Within rSCAN, Ba3RuMn2O9 (R3m) is found to have a DOS within ~0.4 eV of EF of 0.228 states/eV per atom, a near-EF spin polarization of -97.41 % and a maximum site-projected spin moment of 2.714 μB. TiSnS3Se (No. 156) was studied in LDA (remark: doubtful: it includes the strain energy of another functional's geometry), where its ΔHf equals -0.88 eV/atom. Within rev-vdW-DF2, MgCdPb2O4 (No. 99) (under 4 GPa) is found to have a volumetric change of -11.46 %. Within r2SCAN, Cd3HgS4 (P3m1) (+1% uniaxial strain along [11-20]) is found to have a directional harmonic mean hole mass ⟨1/mh*⟩⁻¹ of 0.311 m₀, an energy relative to the unstrained structure of 0.322 meV per atom and a longitudinal stress in uniaxial tension (+) or compression (−) of 0.465 GPa. wurtzite aluminum nitride (No. 186) was studied in GW (G0W0@LDA), where its computed Eg equals 6.05 eV. Measurements on it find a band gap of 6.3 eV (hexagonal). Hf2Zr2CN3 (No. 166) (+3% (0001) biaxial strain) was studied in PBE, where its (0001) out-of-plane strain equals -2.049 %. KLaRu2O6 (No. 123) (uniaxial ε_[001] = +2.4%, ε⊥ = 0) was studied in PBE, where its DOS within ~0.2 eV of EF equals 0.644 states/eV per atom, its energy relative to the unstrained structure equals 4.097 meV per atom and its longitudinal stress in uniaxial tension (+) or compression (−) equals 4.309 GPa. CuAlTi2O6 (No. 146) (-1.2% (0001) biaxial strain) was studied in PBEsol (remark: without LO-TO splitting), where its highest-frequency Γ mode without LO–TO splitting equals 724 cm⁻¹. Sc3NiC4 (No. 71) was studied in PBE, where its volume equals 11.2 Å³/atom. Sr2SnRuO6 (No. 87) was studied in r2SCAN, where its net magnetization equals 0.20 μ_B/atom. HfWTi2O8 (No. 65) was studied in HSE06, where its net magnetization equals 0.17 μ_B/atom. MgIn2S4 (magnesium indium sulfide) (No. 227) was studied in BLYP, where its average electron effective mass equals 0.40 m₀. Within PET-OMat-S+D3(BJ) (machine-learned potential), InSbSe2Te (No. 160) is found to have a bulk modulus K of 39 GPa. IrPtO4 (No. 47) was studied in PBE, where its volume equals 11.1 Å³/atom. Within PBEsol, IrO2 (Pa-3) (+1% biaxial strain in the (111) plane) (remark: without LO-TO splitting) is found to have a highest-frequency Γ mode without LO–TO splitting of 688 cm⁻¹. In experiments on unstrained IrO2 (rutile, P42/mnm), the highest zone-centre phonon is 752 cm⁻¹ (Raman scattering). Within PBE, K4Ni7Ge2 (No. 166) is found to have an a-axis length of 5.760 angstrom and a c lattice constant of 27.46 angstrom. ferroelectric LN (No. 161) (under uniaxial strain of -3% in the [11-20] direction) was studied in PBEsol, where its c lattice constant equals 13.93 angstrom, its calculated density equals 4.740 g/cm^3, its mean distance to the closest neighbouring atom equals 1.900 angstrom, its smallest first-neighbour distance of niobium equals 1.862 angstrom, its distance from niobium to the furthest atom in its first coordination sphere equals 2.170 angstrom and its average lateral strain equals 0.750 %. Measurements on unstrained LiNbO3 (R3c) find a = 5.148, c = 13.863 Å (hexagonal axes). Measurements on unstrained LiNbO3 (trigonal, R3c) find a density of 4.64 g/cm³ (X-ray density). Within MACE-MPA-0 (machine-learned potential), Cu3Au-type NbIr3 is found to have a bulk modulus K of 375 GPa. Within PET-OMAD-S (machine-learned potential), Ba3Mg2Bi3 (No. 115) (remark: without LO-TO splitting) is found to have a highest-frequency Γ mode without LO–TO splitting of 201 cm⁻¹. ordered Cd0.5Hg0.5S (No. 115) was studied in MACE-MPA-0+D3(BJ) (machine-learned potential), where its relative energy vs. R3m ordering equals 0.357 meV per atom. Within r2SCAN+rVV10, Heusler MnPd2Sb (under uniaxial strain of +0.8% in the [001] direction) is found to have a DOS within ~0.2 eV of EF of 0.333 states/eV per atom, an average Fermi velocity of 6.594 10⁵ m/s, a near-EF spin polarization of -6.19 % and a maximum site-projected spin moment of 4.181 μB. In experiments on unstrained MnPd2Sb (Fm-3m), the ordered moment is 4.4 μB (for Mn, magnetic and neutron diffraction study). Within RPBE, CuTiSn (No. 186) is found to have a computed Eg of 0.00 eV. Within PBE, CoNiSi2 (No. 4) (under uniaxial strain of +2% in the [001] direction) is found to have a DOS within ~0.2 eV of EF of 0.411 states/eV per atom, an energy relative to the unstrained structure of 2.523 meV per atom and a longitudinal stress in uniaxial tension (+) or compression (−) of 3.742 GPa. Within PBE, BaSrZr2O6 (Pmm2) is found to have an average electron effective mass of 0.60 m₀. Within HSE06, a free-standing 2D crystal of HfTiS2Se2 (uniaxial Δa/a0 = +1%, with a the shortest lattice vector) is found to have an ionization potential of 6.05 eV. Ca2Fe21B6 (No. 225) was studied in PBE, where its maximum site-projected spin moment equals 2.550 μB. Within rigid-ion Morse (force field), MgZnO2 (R-3m) (+1% biaxial strain in the (0001) plane) is found to have a volume of 9.4 Å³/atom. Co2Si5P7 (No. 4) was studied in PBE, where its a-axis length equals 5.910 angstrom, its unit-cell parameter b equals 5.770 angstrom, its c lattice constant equals 12.73 angstrom and its ∠(a, c) of the conventional cell equals 90.50 °. hexagonal GST124 was studied in rVV10 (remark: doubtful: the gap is so narrow that the bands may be inverted), where its average electron effective mass equals 0.11 m₀. Ge3Sn2C3 (No. 156) was studied in PBEsol (remark: doubtful: it includes the strain energy of another functional's geometry), where its ΔHf equals 0.41 eV/atom. CaZn9Co2 (No. 191) was studied in PET-OMat-S (machine-learned potential) (remark: doubtful: it relaxed to a cell whose proportions differ from the given one's by over 8%), where its volume equals 15.9 Å³/atom. NiAs-type SnCu (under uniaxial strain of +1% in the [0001] direction) was studied in PBEsol+D3(BJ), where its DOS within ~0.2 eV of EF equals 0.324 states/eV per atom and its average Fermi velocity equals 11.10 10⁵ m/s.